At the BLYP level, orthorhombic Cr2TiGe6 in #21 (-4.5% (001) biaxial strain) shows a largest atomic spin magnetic moment of 1.186 μB, a ΔE vs. the undeformed cell of 34.60 meV/atom and a half-trace of the in-plane stress tensor (compression negative) of -9.070 GPa.

At the HSE06@PBE level, trigonal Zn3PbTe4 in #156 shows a calculated lowest direct bandgap of 1.870 eV.

At the PET-OMat-S (machine-learned potential) level, double perovskite MoMgSr2O6 in #87 (+2.4% [100] uniaxial strain) shows an average volume per atom of 12.8 Å^3/atom. In the lab, unstrained MoMgSr2O6 (P-1) shows a volume of 12.29 Å³/atom (diffraction).

According to PET-OMat-S (machine-learned potential), trigonal AlGaAs2 in #156 ((0001)-plane biaxial strain: -2.4%, cell clamped out of plane) (remark: without LO-TO splitting) has a highest optical phonon frequency at Γ of 367 cm⁻¹.

At the PBE level, Li8GeO6 in R-3 (+1.6% biaxial strain in the (0001) plane, other dimensions held) shows an effective mass of electrons of 0.64 m_e.

At the PET-OMat-S (machine-learned potential) level, orthorhombic NiPtCoMn in #25 shows an arithmetic mean of the Voigt and Reuss shear moduli of 74.61 GPa, a Young's modulus (Voigt–Reuss–Hill average) of 187.5 GPa, a ν_VRH of 0.257, a polycrystalline longitudinal sound velocity of 4.351 km/s, a transverse elastic wave velocity in the polycrystal of 2.490 km/s and a Debye temperature ΘD from the average sound velocity of 353.2 K.

According to GFN1-xTB (tight binding), Mo2SSe3 in P-3m1 (P-3m1 order with 20% unlike pairs) (remark: doubtful: it relaxed to a cell whose proportions differ from the given one's by over 8%) has an energy relative to the P-6m2 ordering of 9.397 meV/atom.

At the PBE+D3(BJ) level, orthorhombic BiCuSCl2 in #63 (uniaxial strain ∥ [100]: +2%, transverse dimensions constant) shows an average nearest-neighbor distance of 2.556 Å, a minimum distance from Bi to its nearest neighbors of 2.717 Å and a maximum first-shell Bi–neighbour separation r_max of 3.156 Å.

According to vdW-DF-C09, hexagonal NiMg2 (remark: doubtful: it includes the strain energy of another functional's geometry) has a ΔHf of -0.13 eV/atom. Experiment gives NiMg2 (P6222) a formation enthalpy of -12.4 kcal/mol (hexagonal, 298 K).

According to r2SCAN, WMoO6 in P21 (-1% biaxial strain in the (001) plane) (remark: doubtful) has an effective mass of electrons of 0.84 m_e.

According to PET-OMat-S (machine-learned potential), orthorhombic GaPtCa in #62 (+1% [100] uniaxial strain) has an average volume per atom of 20.5 Å^3/atom. Experimentally, unstrained GaPtCa (Pnma) has a volume of 20.14 Å³/atom (diffraction).

According to GW (G0W0 from PBE), tetragonal Hf2SrBaO6 in #123 (12 GPa) has a calculated electronic band gap of 5.33 eV.

At the PBEsol+D3(BJ) level, monoclinic AlGa3B2N6 in #8 (remark: doubtful: it includes the strain energy of another functional's geometry) shows a ΔHf of -0.31 eV/atom.

According to PBE+D3(BJ), 1T-HfSe2 in #164 (-0.5% [11-20] uniaxial strain) has a lowest ω_opt(Γ) (< 0 if imaginary) of 99.06 cm⁻¹.

According to LDA, tetragonal GeSiCSn in #115 has an average DOS within approximately ±0.2 eV of the Fermi level of 0.206 states/eV per atom.

According to PBEsol, tetragonal Zr2Sr2O5Te in #97 (2 GPa) (remark: doubtful) has a cell length a of 5.804 Å, a cell length c of 9.722 Å, an average nearest-neighbor distance of 2.332 Å and an avg. NN distance at the Zr site (5 neighbors) of 2.113 Å.